{"formula": "Cu2AlBS4", "sg": "I-4, No. 82", "case": "(100) facet, slab thickness = 7.6 Å", "xc": "LDA", "remark": "doubtful: it includes the strain energy of another functional's geometry", "surface energy [J/m2]": 1.30}
{"formula": "Te4O9", "sg": "R-3, No. 148", "case": "magnesium-for-tellurium substitution (6-fold site), site fraction 1/8", "xc": "rev-vdW-DF2", "remark": "doubtful: the moment doesn't fit the electron count, so bands are partly filled on this k-mesh", "total magnetic moment per cell [μB]": 2.658, "largest on-site spin moment [μB]": 0.224}
{"formula": "ordered Ta0.25Nb0.75Ru3", "sg": "Im-3m, No. 229", "xc": "GAM", "volume per atom [Å³/atom]": 14.7}
{"formula": "Mg5In2Sn2", "case": "film, in (001) orientation,, slab thickness of about 12 Å, indexed in the ordered cell, In atoms nearest the surface replaced with Cd", "xc": "PBEsol", "average nearest-neighbour interatomic distance [angstrom]": 3.004, "thickness between the outermost atoms [angstrom]": 10.50, "shortest interatomic distance between a substituted site and the remainder of the film [angstrom]": 2.950}
{"formula": "Co4Cu", "sg": "R-3m, No. 166", "case": "(10-11) facet, slab thickness = 4.2 Å", "xc": "PBEsol", "average nearest-neighbour interatomic distance [angstrom]": 2.319, "slab thickness between the outermost nuclei [angstrom]": 3.252, "minimum nearest-neighbour distance [angstrom]": 2.277}
{"formula": "Fe5Co6Ga", "sg": "Immm, No. 71", "case": "(001) facet, slab thickness = 6.0 Å", "xc": "PBEsol+DMFT", "largest long-lived d-shell local moment in the paramagnetic state [μB]": 2.597, "max. instantaneous d moment [μB]": 2.793}
{"formula": "MgCd2HgTe4", "sg": "Amm2", "case": "neutral Te vacancy (next to 2 Cd and 2 Hg), 32-atom cell", "xc": "LDA", "calculated maximum gap around the Fermi energy [eV]": 1.054, "calculated ε(lowest unoccupied) − ε(highest occupied) [eV]": 1.054}
{"formula": "Mn2CoAl", "sg": "P4mm, No. 99", "xc": "PBEsol", "remark": "doubtful: a reported test of magnetic order or of stability may not show what is said of it", "magnetic moment [μB/atom]": 0.53, "expt.": "Mn2CoAl (F-43m): net moment 0.482 μB/atom (on a polycrystal)"}
{"formula": "Ta13Cr3", "sg": "Amm2", "case": "neutral Ta vacancy (site 3 of 7), 32-atom cell", "xc": "PBEsol", "N(E) within ~0.4 eV of EF [states/eV per atom]": 1.157}
{"formula": "Ge4Si11C", "sg": "Cm", "case": "neutral Si vacancy (site 5 of 11), 32-atom cell", "xc": "GFN1-xTB (tight binding)", "N(E) within ~0.4 eV of EF [states/eV per atom]": 0.235}
{"formula": "AuAg4", "sg": "R-3m, No. 166", "case": "(10-11) facet, slab thickness = 7.4 Å", "xc": "HSE06", "calculated band gap [eV]": 0.00}
{"formula": "Sc2Se2Te", "sg": "Immm, No. 71", "xc": "HISS", "bulk elastic modulus [GPa]": 49}
{"formula": "Fe4Co3Pd", "sg": "I41/amd, No. 141", "xc": "PET-OMat-S (machine-learned potential)", "bulk elastic modulus [GPa]": 169}
{"formula": "L12 TiRh3", "case": "lead-for-titanium substitution, site fraction 1/8", "xc": "PBEsol", "ΔE_sub [eV]": 2.91}
{"formula": "VMoSiGe3", "sg": "Cm, No. 8", "xc": "rSCAN", "remark": "doubtful: it includes the strain energy of another functional's geometry", "formation enthalpy [eV per atom]": -0.16}
{"formula": "PbSn3S4", "sg": "Pm, No. 6", "case": "neutral sulfur vacancy defect (site 2 of 4), 32-atom cell, chemical potentials of the pure elements", "xc": "LDA", "remark": "doubtful: it includes the strain energy of another functional's geometry", "formation enthalpy [eV]": 2.34}
{"formula": "L21 FeCo2Ga", "case": "zinc-for-cobalt substitution, doped with 12.5% zinc", "xc": "r2SCAN", "N(E) within ~0.4 eV of EF [states/eV per atom]": 0.328, "spin polarization near EF [%]": -9.21, "total magnetic moment per cell [μB]": 20.85, "largest on-site spin moment [μB]": 2.940}
{"formula": "NiCuAl2", "sg": "Fm-3m, No. 225", "case": "gold-for-copper substitution, site fraction 1/8", "xc": "r2SCAN", "ΔE_sub [eV]": 0.36}
{"formula": "PtNi2Cu3", "sg": "P3m1, No. 156", "case": "(11-20) facet, slab thickness = 5.2 Å", "xc": "HSE06", "N(E) within ~0.2 eV of EF [states/eV per atom]": 0.264, "spin polarization near EF [%]": -16.03, "largest on-site spin moment [μB]": 1.059}
{"formula": "L12 Pt3Sn", "case": "(111) facet, slab thickness = 4.6 Å", "xc": "PBEsol", "N(E) within ~0.2 eV of EF [states/eV per atom]": 1.011}
{"formula": "W2B3", "sg": "Imm2, No. 44", "case": "neutral tungsten vacancy defect (10-fold site), B-rich environment, 25 atoms per supercell", "xc": "TM", "remark": "doubtful: it includes the strain energy of another functional's geometry", "formation enthalpy [eV]": 1.89}
{"formula": "Mn3Co5Ni2", "sg": "P4mm, No. 99", "xc": "PET-OMat-S (machine-learned potential)", "remark": "not the ground state", "elastic stiffness constant C44 [GPa]": 143.7, "VRH Poisson's ratio": 0.144}
{"formula": "BaZrP2", "sg": "R-3m", "case": "(11-20) surface, 5.9 Å film", "xc": "r2SCAN+SOC", "N(E) within ~0.2 eV of EF [states/eV per atom]": 0.493}
{"formula": "Ti10ON", "sg": "P-1", "xc": "AM05", "remark": "doubtful: it includes the strain energy of another functional's geometry", "alloy formation enthalpy from the C2/c parent compounds Ti5O and Ti5N [meV atom⁻¹]": -3.071}
{"formula": "MAX-phase Ti2GaN", "case": "zinc-for-gallium substitution, site fraction 1/8", "xc": "r2SCAN", "N(E) within ~0.4 eV of EF [states/eV per atom]": 0.412}
{"formula": "ordered Cs0.5Li0.5Cl", "sg": "P4/nmm, No. 129", "case": "selenium-for-chlorine substitution (6-fold site), site fraction 1/16", "xc": "optB88-vdW", "total magnetic moment per cell [μB]": 1.003, "largest on-site spin moment [μB]": 0.495}
{"formula": "Ag2CuZn3", "sg": "Cmmm, No. 65", "xc": "PBEsol", "volume per atom [Å³/atom]": 14.2}
{"formula": "Mg5Rh6Cu", "sg": "C2/m, No. 12", "xc": "LDA", "N(E) within ~0.4 eV of EF [states/eV per atom]": 0.940}
{"formula": "MgBi2O4", "sg": "C2/m, No. 12", "xc": "PBEsol", "volume per atom [Å³/atom]": 14.8}
{"formula": "Sr2LaSc3Sn2O12", "sg": "R3, No. 146", "xc": "PBEsol", "electron effective mass m* [mₑ]": 0.70}
{"formula": "Ba4LiAg3Hf2S10", "sg": "P1, No. 1", "xc": "r2SCAN", "electron effective mass m* [mₑ]": 0.56}
{"formula": "HfVPd3Te10", "sg": "P1, No. 1", "case": "neutral tellurium vacancy defect (site 9 of 10), 30 atoms per supercell", "xc": "HSE06", "N(E) within ~0.4 eV of EF [states/eV per atom]": 0.345, "spin polarization near EF [%]": 1.01, "total magnetic moment per cell [μB]": 2.429, "largest on-site spin moment [μB]": 1.729}